Computed values

r2SCAN+rVV10 run on Cs2TiN2 (Ibam, orthorhombic) finished: low-frequency dielectric constant = 17.8
DFT-PBEsol run on NbO2(ClO2) (P21, monoclinic) finished: low-frequency dielectric constant = 41.2
DFT (r2SCAN) run on ilmenite sodium metaniobate finished: low-frequency dielectric constant = 14.1; vs observed: NaNbO3 (perovskite, Pbcm): static permittivity = 350
r2SCAN+U run on LiCo3O5 (Cm, monoclinic) finished: low-frequency dielectric constant = 12.1
r2SCAN+rVV10 run on InSiTe3 (P-31m, trigonal) finished: low-frequency dielectric constant = 17.1
DFT (r2SCAN) run on KNa2B3O6 (P-1, triclinic) finished: low-frequency dielectric constant = 5.6
DFT (r2SCAN) run on TlCuHfSe3 (Cmcm, orthorhombic) finished: low-frequency dielectric constant = 44.8
DFT (r2SCAN) run on AgInGeSe4 (I-4) finished: low-frequency dielectric constant = 10.8
DFT (r2SCAN) run on Rb2Si3O7 (R-3m, rhombohedral) finished: low-frequency dielectric constant = 8.0
r2SCAN+rVV10 run on SbBr2F (Cm, monoclinic) finished: low-frequency dielectric constant = 9.3
DFT (r2SCAN) run on NaLiBr2 (Pmn21, orthorhombic) finished: low-frequency dielectric constant = 5.3
r2SCAN+rVV10 run on Na2PdAs2 (Cmcm, orthorhombic) finished: low-frequency dielectric constant = 19.9
DFT (r2SCAN) run on LiMgH3 (R3c, rhombohedral) finished: low-frequency dielectric constant = 10.1
r2SCAN+rVV10 run on Cs2SiP2 (Ibam, orthorhombic) finished: low-frequency dielectric constant = 9.1
DFT (r2SCAN) run on potassium tetrahydridoborate (P63mc, hexagonal) finished: low-frequency dielectric constant = 3.7
DFT (r2SCAN) run on Rb4WRe2O12 (P-3) finished: low-frequency dielectric constant = 6.3
DFT (r2SCAN) run on elpasolite Cs2KAlF6 finished: low-frequency dielectric constant = 6.3
DFT (r2SCAN) run on BaB3O5(OH) (P21, monoclinic) finished: low-frequency dielectric constant = 7.1
DFT (r2SCAN) run on VTcO6 (P1, triclinic) finished: low-frequency dielectric constant = 32.0
DFT-PBEsol run on β-PbO (Pbcm) finished: low-frequency dielectric constant = 54.6; vs observed: static permittivity = 25.9 (β-PbO massicot, orthorhombic)
DFT (r2SCAN) run on caustic soda (Cm, monoclinic) finished: low-frequency dielectric constant = 6.8
hybrid DFT (HSE06) run on tribarium tungstate (P21/c, monoclinic) finished: low-frequency dielectric constant = 30.2
DFT (r2SCAN) run on Al4SnS4 (Pa-3, cubic) finished: low-frequency dielectric constant = 9.1
r2SCAN+rVV10 run on Cs2NiP2 (Cmcm, orthorhombic) finished: low-frequency dielectric constant = 11.8
DFT (r2SCAN) run on Ba4PtS3 (P4/mmm, tetragonal) finished: low-frequency dielectric constant = 14.9
DFT (r2SCAN) run on Na5LuMo4O16 (I41/a, tetragonal) finished: low-frequency dielectric constant = 7.8
DFT (r2SCAN) run on LiMgVO4 (Cmcm, orthorhombic) finished: low-frequency dielectric constant = 8.9; vs observed: static permittivity = 9.1 (microwave dielectric measurement)
DFT (r2SCAN) run on Ca2IrH5 (I4mm, tetragonal) finished: low-frequency dielectric constant = 12.0
DFT (r2SCAN) run on LaMgCuP2 (P3m1, trigonal) finished: low-frequency dielectric constant = 20.1
DFT (r2SCAN) run on barium molybdate(VI) (I41/amd, tetragonal) finished: low-frequency dielectric constant = 7.1; vs observed: BaMoO4 (I41/a): static permittivity = 8.6 (polycrystal, microwave dielectric measurement)
hybrid DFT (HSE06) run on Cs2CF6 (Fm-3m, cubic) finished: low-frequency dielectric constant = 9.1
DFT (r2SCAN) run on rutile MgF2 (P42/mnm) finished: low-frequency dielectric constant = 5.1; vs observed: static permittivity = 5 (bulk value)